First-principles data

r2SCAN+rVV10 run on TiSn2SSe5 (Cm, #8), Sb dopant on a Sn site (Sb_{Sn}) (next to 1 S and 5 Se), 1/6 substitution finished: mean density of states in a window of roughly ±0.4 eV centred on E_F = 0.213 states/eV per atom
r2SCAN meta-GGA run on alpha-Bi2O3 finished: shortest interatomic distance = 2.134 angstrom
GGA-PBE run on K2AgTaS4 (Fddd), (010) surface, 10.1 Å film finished: calculated band gap = 1.69 eV
SevenNet-0 (machine-learned potential) run on ZrTiN2 (Pmmn) finished: cell volume per atom = 11.0 Å3/atom
r2SCAN meta-GGA run on TiIrO4 (P-421m, #113), neutral O monovacancy (V_{O}) (next to 1 Ir and 2 Ti), 24-site supercell finished: average displacement of first-nearest-neighbor atoms away from the defect site = 0.219 angstrom, largest atomic shift in the host crystal = 0.343 angstrom
WC run on HfZrW3Ti3Si8 (Pmm2, #25) (remark: doubtful: it includes the strain energy of another functional's geometry) finished: E_form = -0.36 eV per atom
rev-vdW-DF2 run on VFeBr6 (R3, #146) (remark: not the ground state) finished: mean density of states in a window of roughly ±0.2 eV centred on E_F = 1.453 states/eV per atom, spin polarisation near the Fermi level = 5.24 %, largest on-site spin moment = 3.542 μB
SevenNet-0 (machine-learned potential) run on Cd3F2Br4 (I4/mmm, #139) finished: cell volume per atom = 31.4 Å3/atom
AM05 run on Ge4SnSiN8 (R3m, #160), neutral Ge monovacancy (V_{Ge}) (4-fold site), 28-atom supercell, referenced to the pure elements (remark: doubtful: it includes the strain energy of another functional's geometry) finished: formation energy E_f = 8.28 eV
r2SCAN+D4 run on Bi2Te3 (R-3m, #166), two-dimensional (2D) nanosheet, 3-layer stack finished: electron affinity (EA) = 4.35 eV; vs experiment: Bi2Te3 (R-3m): electron affinity = 5.2 eV
r2SCAN meta-GGA run on 6R-CaSi2, La dopant on a Ca site (La_{Ca}), 1/8 substitution finished: mean density of states in a window of roughly ±0.4 eV centred on E_F = 0.208 states/eV per atom
r2SCAN+rVV10 run on PbBr2 (P63mc, #186), two-dimensional (2D) nanosheet, 3-layer stack (remark: doubtful) finished: VBM depth below vacuum = 7.14 eV
GGA-PBE run on ZrTiN2I2 (Pmm2, #25), two-dimensional (2D) nanosheet, 2-layer stack (remark: doubtful) finished: electron affinity (EA) = 4.95 eV
GGA-PBEsol run on AlInO3 (P63/mmc, #194) finished: lattice constant a = 3.254 angstrom, c = 11.90 angstrom, ρ_calc = 5.777 g/cm3, average nearest-neighbor distance = 1.940 angstrom, shortest interatomic distance = 1.879 angstrom
GGA-PBEsol run on (010) TiIrSi surface (Pnma, #62), 7.7 Å thick finished: average nearest-neighbor distance = 2.397 angstrom, film thickness (nucleus to nucleus) = 6.266 angstrom, shortest interatomic distance = 2.292 angstrom
PET-OMat-S (machine-learned potential) run on (100) E-phase TiNiSi surface, 6.1 Å thick finished: surface energy γ = 2.46 J m-2
HSE06@PBE run on CaCdF4 (R-3m), (11-20) surface, 7.6 Å film finished: VBM depth below vacuum = 8.69 eV
PBE+D3(BJ) run on LiAg2, (001) slab, ~14 Å thick ({0001} of the parent hexagonal lattice) finished: mean density of states in a window of roughly ±0.2 eV centred on E_F = 0.299 states/eV per atom
GGA-PBE run on MoS2, two-dimensional (2D) nanosheet finished: lattice constant a = 3.185 angstrom, geometric thickness (center to center of the outermost atoms) = 3.126 angstrom
PBE0@PBE run on Ag2IBr (P4/mmm, #123) finished: calculated band gap = 2.12 eV
GGA-PBE run on 3R-NbSe2 (R3m), sheet, 1 layer finished: work function = 5.49 eV; vs experiment: NbSe2 (P63/mmc): work function = 5.9 eV
GGA-PBEsol run on CrCS (Pmn21), (100) surface, 5.8 Å film (remark: doubtful) finished: surface energy γ = 0.77 J m-2
LAK run on HfTiO4 (P-421m), (100) surface, 9.5 Å film (remark: doubtful: it includes the strain energy of another functional's geometry) finished: surface energy γ = 1.24 J m-2
PBE+rVV10L run on PbSiGe2 (R3m), (11-20) surface, 8.3 Å film (remark: doubtful) finished: mean density of states in a window of roughly ±0.2 eV centred on E_F = 0.222 states/eV per atom
PBE+D3(BJ) run on BiTaSe4 (Cm, #8) finished: lattice constant a = 12.43 angstrom, lattice constant b = 3.624 angstrom, c = 6.786 angstrom, ρ_calc = 7.796 g/cm3, average nearest-neighbor distance = 2.627 angstrom, angle β between the conventional lattice vectors a and c = 100.5 °
GGA-PBEsol run on MoRuGe2 (P21), (100) surface, 9.8 Å film finished: mean density of states in a window of roughly ±0.2 eV centred on E_F = 0.781 states/eV per atom
vdW-DF-C09 run on HfZrGe2O8 (I-4, #82), neutral H interstitial defect (H_{i}), 24-atom supercell, referenced to the pure elements (remark: doubtful: it includes the strain energy of another functional's geometry) finished: formation energy E_f = 2.30 eV
PBE+D3(BJ) run on (11-20) Sn2GeSi surface (R3m, #160), d_slab = 4.2 Å, hydrogen termination finished: VBM depth below vacuum = 4.86 eV
GGA-PBEsol run on InAlSb2 (R3m, #160) finished: lattice constant a = 4.482 angstrom, c = 21.95 angstrom
r2SCAN meta-GGA run on TiSi2, (001) slab, ≈11-Å-thick layer finished: mean density of states in a window of roughly ±0.2 eV centred on E_F = 0.516 states/eV per atom
PET-OMat-S (machine-learned potential) run on (100) ε-Ag3Sn surface (Pmmn, #59), 4.8 Å thick finished: surface energy γ = 0.54 J m-2
GGA-PBEsol run on CoPd (R-3m, #166) finished: mean density of states in a window of roughly ±0.4 eV centred on E_F = 1.189 states/eV per atom, spin polarisation near the Fermi level = -69.46 %, largest on-site spin moment = 1.868 μB; vs experiment: CoPd (phase not stated): ordered moment = 2 μB (for Co, neutron diffraction)